First-principles data

| Compound | Space group | experiment | Method | Volume [Å³/atom] |
|---|---|---|---|---|
| orthorhombic RbPO3 | No. 62 | RbPO3 (P21/c): volume = 16.50 Å³/atom (diffraction) | DFT-HSE06 | 18.3 |
| rhombohedral KTbTe2 (potassium terbium telluride) | No. 166 | - | DFT-r2SCAN | 35.8 |
| Ba4Al2Te2S5 | P4/mbm | - | DFT-r2SCAN | 28.8 |
| monoclinic SmCuS2 (samarium copper sulfide) | No. 14 | volume = 19.29 Å³/atom (diffraction) | DFT-r2SCAN | 19.3 |